Calculated properties

## Sc2InN3 (scandium indium nitride) (I4/mmm), (001)-plane biaxial strain: -1.5%
DFT (PBE) results
frequency of the lowest Γ-point optical mode (negative values denote imaginary frequencies): 133.8 1/cm

## TiNi4GeO8 (F-43m)
DFT (PBEsol) results
remark: not the ground state
formation enthalpy: -1.40 eV per atom

## CdZnSSe (P-6m2)
DFT-LDA results
calculated E_gap: 0.95 eV
lab value: Cd0.5Zn0.5S0.5Se0.5 (wurtzite, P63mc): band gap 2.45 eV (film, 300 K, optical transmission)

## Al4P3As (Amm2)
DFT (PBEsol) results
formation enthalpy: -0.54 eV per atom

## AlVC2 (aluminum vanadium carbide) (P3m1), +2% uniaxial strain parallel to [0001]
DFT (PBEsol) results
unit-cell edge length a: 3.332 Å
c lattice constant: 13.18 Å
ρ_calc: 4.008 g/cm3
⟨d_NN⟩: 1.961 Å
distance from carbon to the closest atom in its first coordination shell: 1.905 Å
largest C–ligand distance in the first coordination shell: 2.211 Å

## Hg2Mn3O5 (mercury manganese oxide) (I4/mmm)
MACE-MPA-0 (machine-learned potential) results
remark: without LO-TO splitting
highest Γ-point phonon frequency: 396 1/cm

## CoPdNi2Si8 (cobalt palladium nickel silicide) (Cm)
PET-OMat-S (machine-learned potential) results
compression modulus: 145 GPa

## Er3Ho9Mn2Bi4 intermetallic (Pm)
DFT (PBE) results
unit-cell edge length a: 8.273 Å
b: 4.257 Å
c lattice constant: 14.32 Å
cell angle beta (conventional cell): 90.00 degrees